Cu (copper) (Fm-3m, #225) was studied in DFT (PBEsol), where its near-Fermi-level density of states (DOS, window half-width ≈ 0.2 eV) equals 0.298 states/eV per atom, its Fermi velocity averaged over the Fermi surface equals 10.94 10⁵ m/s, its Hill-averaged shear modulus G_H equals 58.66 GPa, its VRH Young's modulus equals 157.5 GPa, its elastic stiffness c11 equals 206.1 GPa and its elastic stiffness c12 equals 146.4 GPa. In experiments on Cu (Fm-3m), the shear modulus is 44 GPa (approximate), the Young's modulus is 117 GPa (bulk material), the C11 is 176.2 GPa (0 K, adiabatic) and the C12 is 121.4 GPa (A1, single crystal, 298 K, adiabatic).
cubic scandium mononitride was studied in r2SCAN meta-GGA (remark: doubtful: it includes the strain energy of another functional's geometry), where its total energy with respect to the P63/mmc structure equals -120.8 meV per atom.
Within DFT-LDA, AlAsInSb (P3m1, #156) (remark: without LO-TO splitting) is found to have a maximum zone-center phonon frequency (no LO-TO splitting) of 300 cm⁻¹.
AgW3 (P2/m, #10) (-0.5% (001) biaxial strain) was studied in MACE-MPA-0 (machine-learned potential), where its V/N equals 16 Å³ per atom.
Within DFT (PBE), cuprite dicopper oxide is found to have a V/N of 13 Å³ per atom. Experimentally, Cu2O (Pn-3m) has a volume of 12.96 Å³/atom (diffraction).
Within DFT (PBEsol), SrLaGaO4 (I4mm) (+1.5% biaxial strain in the (110) plane, other dimensions held) (remark: doubtful) is found to have a hole conductivity effective mass (directional harmonic mean) of 2.477 m_0.
Within DFT (PBEsol), KLuSn2O6 (P4/mmm) is found to have a calculated density of 7.053 g/cm³, a ⟨d_NN⟩ of 2.160 Å, an a-axis length of 3.995 Å, a lattice parameter c of 8.076 Å and an average distance from the Lu site to its 12 nearest neighbors of 2.664 Å.
LaO6Pb2Ta (C2/m, #12) (-2.4% (001) biaxial strain) was studied in DFT (PBEsol), where its V/N equals 15 Å³ per atom.
B82 InNi2 (at p = 4 GPa) was studied in TPSS, where its near-Fermi-level density of states (DOS, window half-width ≈ 0.2 eV) equals 0.665 states/eV per atom.
Within DFT (PBE), AgInB4C4 (P2/m) is found to have an a-axis length of 4.717 Å, a lattice parameter b of 2.795 Å, a lattice parameter c of 8.725 Å, a calculated density of 4.569 g/cm³, a ⟨d_NN⟩ of 1.717 Å and a conventional unit cell angle β of 97.32 degrees.
Within DFT-LDA, As2B5P3 (R3m, #160) is found to have a V/N of 12 Å³ per atom.
In2Ga5P7 (R3m) was studied in DFT (PBE), where its hole conductivity effective mass (directional harmonic mean) equals 0.209 m_0.